Calculated properties

Q: What does r2SCAN give for Ge₂SnZr (space group Cmcm)?
A: The average volume per atom is 20.2 Å^3/atom.

Task: estimate the r2SCAN result for InMn₂Th₂ (space group Cmmm).
Answer: average volume per atom 24.4 Å^3/atom

Q: What does r2SCAN+U give for MnO₂Rb (space group I4̄2d)?
A: The average volume per atom is 16.9 Å^3/atom.

Task: estimate the r2SCAN result for Ba₂Se₅Zn₃ (space group Cmc2₁).
Answer: average volume per atom 29.2 Å^3/atom

Task: estimate the r2SCAN result for Ga₃O₇V (space group C2).
Answer: average volume per atom 10.7 Å^3/atom

Task: estimate the HSEsol result for CsTlMnCl6 (space group F-43m).
Answer: average volume per atom 29.0 Å^3/atom

Q: What does r2SCAN give for Cu₂Fe₂Se₃Te (space group C2)?
A: The average volume per atom is 22.3 Å^3/atom.

Task: estimate the r2SCAN+rVV10 result for GeO₇Ru₂ (space group P1̄).
Answer: average volume per atom 10.2 Å^3/atom

Q: What does r2SCAN+rVV10 give for HfMoO5 (space group Pbcn)?
A: The average volume per atom is 11.6 Å^3/atom.

Task: estimate the r2SCAN+rVV10 result for Mg2SbI (space group I-42d).
Answer: average volume per atom 35.5 Å^3/atom

Task: estimate the r2SCAN result for PSr₂ (space group I4/mmm).
Answer: average volume per atom 31.1 Å^3/atom

Q: What does r2SCAN give for Ge₂Mn₂Ni (space group P6̄m2)?
A: The average volume per atom is 14.8 Å^3/atom.

Task: estimate the r2SCAN+rVV10 result for Li₂PmTl (space group Fm3̄m).
Answer: average volume per atom 20.5 Å^3/atom

Q: What does r2SCAN give for CuO₃W (space group P2/c)?
A: The average volume per atom is 13.4 Å^3/atom.

Q: What does r2SCAN+rVV10 give for Ge₅SSe₄ (space group C2/m)?
A: The average volume per atom is 23.4 Å^3/atom.

Task: estimate the r2SCAN result for Cu₂HfO₃ (space group P2₁/c).
Answer: average volume per atom 13.1 Å^3/atom

Q: What does r2SCAN+U+rVV10 give for O₅SnV₂ (space group Cc)?
A: The average volume per atom is 11.1 Å^3/atom.

Q: What does r2SCAN+rVV10 give for Bi₂MnS₆Sn (space group C2/m)?
A: The average volume per atom is 23.8 Å^3/atom.

Task: estimate the r2SCAN result for COsRe₄ (space group R3̄m).
Answer: average volume per atom 13.1 Å^3/atom

Task: estimate the r2SCAN+rVV10 result for Ag3GaI4 (space group P1).
Answer: average volume per atom 32.9 Å^3/atom

Task: estimate the r2SCAN+rVV10 result for CoHO₂ (space group R3m).
Answer: average volume per atom 7.6 Å^3/atom
Measurements on CoHO2 (P63/mmc) find a volume of 7.77 Å³/atom (diffraction).

Task: estimate the r2SCAN result for BFeGa (space group P2/c).
Answer: average volume per atom 11.3 Å^3/atom

Task: estimate the r2SCAN result for Fe₂GeMn₂Si₄V₂ (space group Ibam).
Answer: average volume per atom 12.3 Å^3/atom

Task: estimate the r2SCAN result for Hf₂O₆Pd (space group C2/c).
Answer: average volume per atom 11.1 Å^3/atom

Q: What does r2SCAN give for Al₄Mn₃Si₄W (space group C2)?
A: The average volume per atom is 13.0 Å^3/atom.

Q: What does r2SCAN+rVV10 give for Mn₃Se₅Si (space group C2/m)?
A: The average volume per atom is 21.1 Å^3/atom.

Q: What does r2SCAN give for Zn2TiMoN4 (space group Pc)?
A: The average volume per atom is 12.3 Å^3/atom.

Task: estimate the r2SCAN+rVV10 result for GeSe3S (space group P-1).
Answer: average volume per atom 27.3 Å^3/atom

Task: estimate the r2SCAN+D4 result for Br₃Sc₂ (space group C2/m) (nonmagnetic calculation).
Answer: average volume per atom 28.4 Å^3/atom

Q: What does r2SCAN give for AlAsO₄ (space group P4̄2₁m)?
A: The average volume per atom is 8.9 Å^3/atom.
Experiment gives AlAsO4 (P3121) a volume of 13.68 Å³/atom (diffraction).

Q: What does r2SCAN+rVV10 give for O₅TiW (space group P1̄)?
A: The average volume per atom is 11.3 Å^3/atom.

Task: estimate the r2SCAN result for BaCaSn2Sb4 (space group Pmc21).
Answer: average volume per atom 33.0 Å^3/atom